## ruthenium(IV) oxide (space group P4₂/mnm, No. 136)
r2SCAN+rVV10 on rescaled r2SCAN geometries results
remark: run without spin, though r2SCAN would give the crystal moments
E_form: -1.22 eV/atom
experiment: formation enthalpy = -305.1 kJ/mol (298 K, Kubaschewski thermochemical tables)

## a-InGaZnO (In:Ga:Zn = 4:2:3), O atom (bonded to 1 In and 2 Ga at 1.85 to 2.19 Å), defect-free, quenched sample 5
r2SCAN with semicore states results
remark: such values missed their lab check; a learned potential made the glass
¹⁷O quadrupole coupling constant (C_Q): 4.79 MHz